First-principles data

When AsCr₂HK₂O₁₀ [P3₂, no. 145] is calculated with r²SCAN, the V/N is 15.5 Å³ per atom. As measured, AsCr2HK2O10 (P32) has a volume of 15.62 Å³/atom (294 K, diffraction).
We ran r²SCAN on Zr2GaP [P21/m] and found that its V/N is 17.8 Å³ per atom.
We ran r2SCAN+rVV10 on BrCl₅RuTl₂ [Fmm2, no. 42] and found that its V/N is 25.8 Å³ per atom.
We ran r²SCAN on IrMn₂Mo [Imm2, no. 44] and found that its V/N is 14.2 Å³ per atom.
When Cs₂NpPuSe₄ [P2/m, no. 10] is calculated with r2SCAN+rVV10, the V/N is 33.8 Å³ per atom.
When CdPuRbS₃ [P2₁/m, no. 11] is calculated with r2SCAN+rVV10, the V/N is 28.9 Å³ per atom.
We ran r²SCAN on Fe₂GaIr [P4/mmm, no. 123] and found that its V/N is 13.2 Å³ per atom.
We ran r²SCAN on Gd4SiS3 [I4/mmm] and found that its V/N is 22.9 Å³ per atom.
When IrNi₂Zn₃ [P3̄m1, no. 164] is calculated with r²SCAN, the V/N is 12.3 Å³ per atom.
We ran r²SCAN on Rh₂SbSr₅ [I4/mcm, no. 140] and found that its V/N is 31.7 Å³ per atom.
When Cl₆CuNaSn [P3̄1c, no. 163] is calculated with r2SCAN+rVV10, the V/N is 23.4 Å³ per atom.
We ran r²SCAN on Mn₃Pd₄Pt [Cmmm, no. 65] and found that its V/N is 14.9 Å³ per atom.